Simulation summary

Q: What does DFT (PBEsol) give for CrCo₂NiN (P4/mmm)?
A: The volume per atom is 10 Å³ per atom.

Q: What does DD-RSH-CAM give for SiO₂ (I4₁/amd)?
A: The theoretical Eg^dir is 11.83 eV.
Experimentally, SiO2 (P42/mnm) has an optical gap of 8.75 eV (single crystal, 290 K, optical absorption threshold).

Q: What does DFT (PBEsol) give for ordered CsLaS₀.₅Se₁.₅ (P3m1)?
A: The a is 4.386 Å, the unit cell dimension c is 16.29 Å, the calculated density is 4.970 g/cc and the avg. NN distance rNN is 3.114 Å.

Task: estimate the MN12-L result for ZnAu₂Ga (P6₃/mmc) (lattice fixed to that of MgAu₂Ga).
Answer: electronic density of states near the Fermi level (within about 0.2 eV) 0.205 states/eV per atom

Q: What does HSE06 hybrid DFT give for Sr₂CoIn₂O₆ (C2/m)?
A: The theoretical energy gap is 1.5 eV.

Task: estimate the r²SCAN+rVV10 result for NbSn₂S₆ (C2/m).
Answer: electronic density of states near the Fermi level (within about 0.2 eV) 0.202 states/eV per atom

Task: estimate the r2SCAN meta-GGA result for hexagonal CdSe.
Answer: volume per atom 29 Å³ per atom
In experiments on it, the volume is 28.05 Å³/atom (diffraction).

Task: estimate the rev-vdW-DF2 result for Ni₂CuAuSe₈ (C2/m).
Answer: volume per atom 20 Å³ per atom